DFT results

Compound & Symmetry & System & experiment & Functional & Result \\
\hline
BAlN2 & P-4m2 & - & - & DFT (PBEsol) & bulk modulus K 269 GPa \\
HfZrSe3Te & P3m1 & - & - & rev-vdW-DF2 & E_form -1.22 eV atom⁻¹ \\
TiTaMo4 & P2/m, No. 10 & biaxial ε_∥ = +0.75%, (001) plane & - & PET-OMAD-S (machine-learned potential) & atomic volume 15.8 Å3/atom \\
InCuO & Cmme, No. 67 & - & - & DFT (PBEsol) & a 5.944 Å; b-axis lattice constant 8.503 Å; lattice parameter c 4.042 Å; density 6.319 g/cm³; mean NN distance 1.992 Å \\
MgI2 & R-3m, No. 166 & biaxial ε_∥ = -2.4%, (0001) plane & - & PBE+D3(BJ) & (0001) out-of-plane strain 1.265 % \\
BaSrPt2O6 & P-6m2, No. 187 & - & - & MACE-MPA-0+D3(BJ) (machine-learned potential) & atomic volume 15.0 Å3/atom \\
KCdCO3F & P-6m2, No. 187 & - & - & DFT-LDA & electron band mass 0.41 m_e \\
InY2AlN4 & P-4m2, No. 115 & +1% strain along [100], no Poisson relaxation & - & HSE06@PBE & calculated energy band gap 1.18 eV \\
MnS2 & Pnnm & +4.5% biaxial strain in the (001) plane & - & RPBE & total magnetic moment per atom 0.00 μ_B/atom \\
ordered In0.5Ga1.5O3 & Cm, No. 8 & -1% uniaxial deformation along [100] & - & GFN1-xTB (tight binding) & elastic strain energy 0.453 meV atom⁻¹; axial stress under uniaxial loading (tensile positive) -1.219 GPa \\
Tl2Li2SnS4 & Ibam, No. 72 & - & - & MACE-MPA-0 (machine-learned potential) & bulk modulus K 22 GPa \\
CaC2-I & I4/mmm & - & CaC2 (P-1): volume = 16.32 Å³/atom (diffraction) & DFT (PBEsol) & atomic volume 15.6 Å3/atom \\
α-ThSi2-type LaSi2 & - & +6.75% [110]/[001] shear strain & - & DFT (r2SCAN) & density of electronic states g(E) within roughly 0.2 eV on either side of the Fermi level 0.430 states/eV per atom; elastic strain energy 14.23 meV atom⁻¹; shearing stress (τ) 3.078 GPa \\
BAl2AsSb2 & P3m1 & - & - & AM05 & E_form 0.10 eV atom⁻¹ \\
CdS & P63mc & - & - & DFT (PBE) & lowest optical phonon frequency at Γ (imaginary shown as negative) 34.63 cm-1 \\
MnFe6Pt & P4/mmm, No. 123 & +0.5% uniaxial deformation along [110] & - & DFT (PBEsol) & density of electronic states g(E) within roughly 0.2 eV on either side of the Fermi level 1.071 states/eV per atom; DOS spin polarization near E_F 17.49 %; maximum site-projected spin moment 2.408 μ_B; elastic strain energy 0.107 meV atom⁻¹; axial stress under uniaxial loading (tensile positive) 0.781 GPa \\